DFT-HSE06 predicts that Ho4 Mg1 S7 (space group Cm) (remark: 4f levels left out) has a computed E_gap of 1.73 eV.

r2SCAN, from the Fermi surface gives As1 Ga1 La2 (space group Cmcm) a direction-averaged plasma frequency of 2.15 eV.

r2SCAN+U gives trirutile LiFe2F6 (space group P4_2nm) a thermal-conductivity-weighted median phonon mean free path Λ50 at 300 K (Boltzmann transport, r2SCAN with Hubbard U) of 11.8 nm and a four-phonon contribution to the total scattering rate of heat-carrying phonons at 300 K (BTE, r2SCAN+U) of 8.8 %.

DFT-r2SCAN gives Al1 N3 Zr4 (space group P6_3/mmc) an average interband ε2 from 800 to 2500 nm of 45.5, a mean absorption cross section per unit volume of a small sphere in water at wavelengths from 700 to 1350 nm of 3.9 μm² per μm³ and a mean absorption cross section per unit volume of a small sphere in water at wavelengths from 400 to 700 nm of 19.7 μm² per μm³.

DFT-HSE06 predicts that pyrochlore lanthanum hafnate (space group Fd-3m) has a computed smallest valence-to-conduction band separation at the same k-point of 5.95 eV, a computed SOC-corrected band gap of 5.87 eV, a calculated density of 7.95 g/cm^3 and an E_hull (compound itself excluded from the hull) of -66 meV atom⁻¹. When it is measured, the density is 7.84 g/cm³ (pyrochlore). When La2Hf2O7 (Fd-3m) is measured, the band gap is 5.6 eV (film, photoconductivity).

DFT-r2SCAN gives Sc5TiN6 (space group C2/m) a shear modulus μ of 178 GPa and a Young's modulus of elasticity of 423 GPa.

DFT-r2SCAN gives the (110) face of Cu1 Nb1 Si1 (space group P4/nmm) a specific surface energy of 2.12 J m⁻².

DFT-r2SCAN gives the (10-17) face of dolomite-type SrMg(CO3)2 a specific surface energy of 0.64 J m⁻².

r2SCAN+rVV10 gives Li2 Pt2 Sn1 (space group P-1) an unscreened plasma frequency along a of 3.96 eV, an intraband plasma frequency for b-axis polarisation of 3.79 eV, a c-axis plasma frequency of 4.00 eV and an ωp (maximum over directions) of 4.87 eV.

DFT-r2SCAN gives YMn6Sn6 (space group P6/mmm) a formation energy per atom of -0.19 eV per atom.

DFT-r2SCAN predicts that Hg1 Si2 Sr5 (space group I4/mcm) has a calculated density of 4.21 g/cm^3, an E_hull (compound itself excluded from the hull) of 21 meV atom⁻¹, a cohesive energy Ec of 2.82 eV per atom and a density of states at the Fermi level of 0.73 per eV per atom.

r2SCAN+rVV10 predicts that Cd1 Ga4 Sb4 Se1 (space group Imm2) has a total magnetic moment per atom of 0.00 μB per atom.

DFT-r2SCAN predicts that the (21-30) face of B1 Hf5 Sn3 (space group P6_3/mcm) has a work function Φ of 4.41 eV.

r2SCAN+rVV10 predicts that Ni4 P2 Ta1 (space group P4_2/mnm) has a shear modulus μ of 93 GPa and a Young's modulus of elasticity of 248 GPa.

DFT-HSE06 predicts that Mg1 O5 Zn4 (space group P3m1) has a κ_lat (a axis, 300 K, HSE06 BTE) of 40.85 W m-1 K-1, a lattice thermal conductivity κb at 300 K from HSE06 BTE calculations of 40.85 W m-1 K-1, a HSE06 lattice thermal conductivity κ_lat in the c direction at 300 K from the phonon Boltzmann equation of 21.92 W m-1 K-1, a phonon mean free path at 50% cumulative lattice thermal conductivity at 300 K (BTE, HSE06) of 119.7 nm, an average isotopically pure lattice thermal conductivity at 300 K (BTE, HSE06) of 37.69 W m-1 K-1 and a fractional four-phonon scattering rate Γ4/Γ_tot of heat-carrying phonons at 300 K from the HSE06 Boltzmann transport equation (BTE) of 8.3 %.

r2SCAN+U gives Ni2 O8 Sr1 V2 (space group I4_1cd) (remark: without LO-TO splitting) a top zone-centre optical mode of 934 cm-1.

DFT-r2SCAN gives Be1 Cu1 Ga1 Se3 (space group I-42d) a total magnetic moment per atom of 0.00 μB per atom.

DFT-r2SCAN predicts that Nd3 Te4 (space group I4/mmm) has a volume of 36.1 Å3/atom. Experimentally, Nd3 Te4 (I-43d) has a volume of 29.95 Å³/atom (diffraction).

r2SCAN, harmonic predicts that CsMg4P3 (space group P4/mmm) (element: Mg) has a square root of the one-axis MSD of magnesium atoms at 298 K calculated with the r²SCAN functional of 0.104 Å.

DFT-r2SCAN predicts that the (201) face of Ge6 Ti1 W2 (space group C222) has a work function Φ of 4.38 eV.

r2SCAN+U+rVV10 gives Ag2 Co1 Cu1 O4 (space group P2/m) (spin-restricted) a formation energy per atom of -0.65 eV per atom.

DFT-r2SCAN gives Sr3In4Al2 (space group Cm) a shear modulus μ of 28 GPa and a Young's modulus of elasticity of 68 GPa.

DFT-r2SCAN gives the (111) face of Ru1 Tc3 (space group Pm-3m) a work function Φ of 4.78 eV.

r2SCAN with the coupling to phonons predicts that Al3 Sm2 Tc1 (space group P6_3/mmc) has a r2SCAN Sommerfeld coefficient of 7.63 mJ/(mol K²).

DFT-r2SCAN gives MgTi4O8 (space group F-43m) (remark: the magnetic order is undecided) a largest atomic magnetic moment of 0.25 Bohr magnetons, a μ0M of 0.00 T, a magnitude of the spin polarisation of the Fermi-level density of states of 0.00 % and an energy change from FM to the most stable non-FM ordering of -3 meV per magnetic atom.

G0W0@r2SCAN, with spin-orbit coupling where it matters, averaged at 300 K, over all directions gives Lu3AlO6 (space group R-3) a direction-averaged hole mass from G0W0 of 2.70 mₑ.

DFT-r2SCAN predicts that Al5 La1 (space group P6/mmm) has a B0 of 77 GPa.

DFT-r2SCAN gives Fe3S (space group I-4) a B0 of 138 GPa. Experiment gives it a bulk modulus of 150 GPa (powder, 295 K, Synchrotron X-ray diffraction in a diamond-anvil cell).

DFT-r2SCAN predicts that As2 Ca1 Mg1 Zn1 (space group P3m1) (temperature: 300) has a r2SCAN BTE lattice thermal conductivity along c at 300 K of 3.27 W m-1 K-1.

DFT-r2SCAN predicts that B2 Nd1 Ru3 (space group P6/mmm) has a volume of 13.4 Å3/atom. In experiments on it, the volume is 13.32 Å³/atom (diffraction).

DFT-HSE06 predicts that Ba2 Ga1 Te5 Y1 (space group Cmc2_1) has a computed smallest valence-to-conduction band separation at the same k-point of 1.15 eV. Experiment gives it a band gap of 1.08 eV (powder, diffuse reflectance).

DFT-r2SCAN gives Cl5 K2 Tb1 (space group Pnma) a formation energy per atom of -2.51 eV per atom.